DFT results

GaNb6Pd (Pm-3, no. 200) by PET-OMat-S (machine-learned potential) → cell volume per atom 17.6 A^3/atom
CuNi2Sc3 (P4/mmm, no. 123) by vdW-DF → formation enthalpy -0.44 eV/atom
F6HgZr (R-3, no. 148) by PBEsol (remark: doubtful: the cell is unstable against strain in DFT) → elastic stiffness coefficient c44 11.00 GPa, Poisson's ratio (Hill) 0.037, polycrystalline longitudinal elastic wave velocity vl 1.835 km s⁻¹, transverse elastic wave velocity in the polycrystal 1.272 km s⁻¹, θD from elastic constants 154.9 K
O6PdV2 (C2/m, no. 12) by r2SCAN → electron effective mass m* 1.82 m0
Ge3S2Se2Sn (R3m, no. 160) by PBEsol → cell parameter a 3.904 Å, lattice constant c 39.43 Å, ρ_calc 5.347 g/cm^3, mean nearest-neighbour distance 2.663 Å, shortest bond length from Se to its first coordination sphere 2.669 Å, maximum first-shell bond length around selenium 2.923 Å
AuZr4 (I4/mmm, no. 139) by EAM (force field) → cell volume per atom 22.7 A^3/atom
Sn5GeSiC (Pm) by PBEsol → cell volume per atom 26.0 A^3/atom
HKRb2Te (P4/mmm, no. 123), under uniaxial strain of +3% in the [100] direction by r2SCAN+D3(BJ)-ATM → cell volume per atom 33.6 A^3/atom
ordered Ta0.25Nb0.75Pd2 (C2/m, no. 12) by PBEsol → density of electronic states g(E) within roughly 0.4 eV on either side of the Fermi level 0.622 states/eV per atom, GH 89.00 GPa, VRH-averaged elastic modulus E 235.9 GPa, max. Γ phonon freq. (computed cell) 229.7 cm⁻¹, enthalpy of mixing ΔH_mix from the Immm end members TaPd2 and NbPd2 -0.005 meV atom⁻¹, Poisson's ratio (Hill) 0.325
AgInSc2 (Pmmm, no. 47) by MS-B86bl → cell volume per atom 21.5 A^3/atom
Ag2CsRbSe2 (P4mm, no. 99), constrained to the CsRbNa2Se2 lattice by r2SCAN+D3(BJ) (remark: doubtful) → low-frequency dielectric constant 14.6
ScTe2Tl (R3m, no. 160) by LDA (remark: without LO-TO splitting) → highest optical phonon frequency at Γ 243 cm⁻¹
CdO (I4/m), +1.2% uniaxial strain along [100] by PET-OMAD-S (machine-learned potential) → cell volume per atom 19.2 A^3/atom [experiment: unstrained CdO (Fm-3m): volume 12.95 Å³/atom (diffraction)]
BaBi2Ca2 (P-3m1, no. 164) by PBEsol (remark: doubtful) → low-frequency dielectric constant 15.5
La2AlSi2 (Immm), on the lattice of La2InSi2 by PBEsol → total EPC strength λ 0.929, electronic mean free path at T = 300 K 3.158 nm
Sn2S3Te (Pm), on the lattice of W2S3Te by r2SCAN+D3(BJ) (remark: without LO-TO splitting) → highest optical phonon frequency at Γ 419 cm⁻¹
AlCu8 (I4/mmm, no. 139) by r2SCAN → density of electronic states g(E) within roughly 0.2 eV on either side of the Fermi level 0.297 states/eV per atom
TaMoN (P4/nmm) by HSE06 → formation enthalpy -0.86 eV/atom
OsY3Zn2 (P4/mmm, no. 123) by PBEsol → density of electronic states g(E) within roughly 0.2 eV on either side of the Fermi level 0.816 states/eV per atom, GH 39.33 GPa, VRH-averaged elastic modulus E 102.0 GPa, elastic stiffness coefficient c11 135.8 GPa, elastic stiffness coefficient c12 67.01 GPa, elastic stiffness coefficient c13 63.87 GPa
RbAuF6 (R-3m) by PBEsol → low-frequency dielectric constant 5.6
NScZr3 (Pm-3m, no. 221) by PBEsol → cell volume per atom 18.4 A^3/atom
Ba4BrCl3Se2 (Cm, no. 8) by PBEsol → formation enthalpy -2.35 eV/atom
CdSn (Pm-3m, no. 221), constrained to the InSn lattice by r2SCAN → density of electronic states g(E) within roughly 0.2 eV on either side of the Fermi level 0.493 states/eV per atom, mean Fermi velocity ⟨vF⟩ 12.21 10⁵ m/s
Al2GaN3 (I4/mmm, no. 139), under 20 GPa by PET-MAD-S 1.6 (machine-learned potential) → lowest zone-center optical phonon frequency (negative if imaginary) 221.3 cm⁻¹, directionally averaged lattice thermal conductivity κL at 300 K 43.87 W/mK, κL (⊥ c, 300 K) 47.66 W/mK, κL,c(300 K) 36.29 W/mK, direction-averaged lattice contribution to the thermal conductivity at 300 K with every element isotopically pure 44.42 W/mK
Al3As3BiIn (P3m1, no. 156) by PET-OMat-S (machine-learned potential) → elastic stiffness coefficient c44 24.50 GPa, Poisson's ratio (Hill) 0.271, polycrystalline longitudinal elastic wave velocity vl 4.349 km s⁻¹, transverse elastic wave velocity in the polycrystal 2.436 km s⁻¹, θD from elastic constants 268.0 K
D022 vanadium trialuminide, +1.6% [100] uniaxial strain, lateral dimensions fixed by LDA → density of electronic states g(E) within roughly 0.2 eV on either side of the Fermi level 0.254 states/eV per atom, mean Fermi velocity ⟨vF⟩ 1.984 10⁵ m/s, E_strain 2.704 meV atom⁻¹, tension-positive uniaxial stress 3.818 GPa
Cu2O3Si (Cmc21, no. 36) by HSE06 → calculated smallest direct gap 2.936 eV
Cu4InSn (F-43m, no. 216) by HSE06 (remark: without LO-TO splitting) → highest optical phonon frequency at Γ 265 cm⁻¹
CoIn2Y (Cmcm, no. 63) by r2SCAN → density of electronic states g(E) within roughly 0.4 eV on either side of the Fermi level 0.788 states/eV per atom, max. Γ phonon freq. (computed cell) 202.7 cm⁻¹
Ti5W (C2/m, no. 12) by PET-OMat-S (machine-learned potential) → cell volume per atom 16.9 A^3/atom
Ni2PdSn (Cmcm, no. 63) by HSE06 → density of electronic states g(E) within roughly 0.2 eV on either side of the Fermi level 0.307 states/eV per atom
SrYLiSe3 (Cmcm) by HSE06 → calculated energy band gap 2.37 eV